r2SCAN meta-GGA predicts that a sodium-on-hafnium substitution in HfTa₃C₂ [P3̄m1] (x_Na = 25%) has a unit-cell parameter a of 6.297 Å, a c-axis length of 5.033 Å, an average distance from the dopant site to its 3 nearest neighbors of 2.378 Å and a change in cell volume per atom of 0.220 %.

r2SCAN meta-GGA gives CsIn3 [I-4m2] a unit-cell parameter a of 7.126 Å and a c-axis length of 16.92 Å. Measurements on CsIn3 (I-4m2) find a = 7.047, c = 16.803 Å (diffraction).

r2SCAN meta-GGA gives Ti₂Nb₂CN₃ [C2/m] a unit-cell parameter a of 10.18 Å, a lattice parameter b of 3.071 Å, a c-axis length of 5.367 Å and a cell angle beta (conventional cell) of 99.91 °.

r2SCAN meta-GGA predicts that a lanthanum-on-strontium substitution (20-fold site) in SrCu₃ [C2/m] (1 of 9 replaced) has a unit-cell parameter a of 9.223 Å, a lattice parameter b of 5.327 Å, a c-axis length of 9.008 Å, an average distance from the dopant site to its 20 nearest neighbors of 3.263 Å and a change in cell volume per atom of -0.254 %.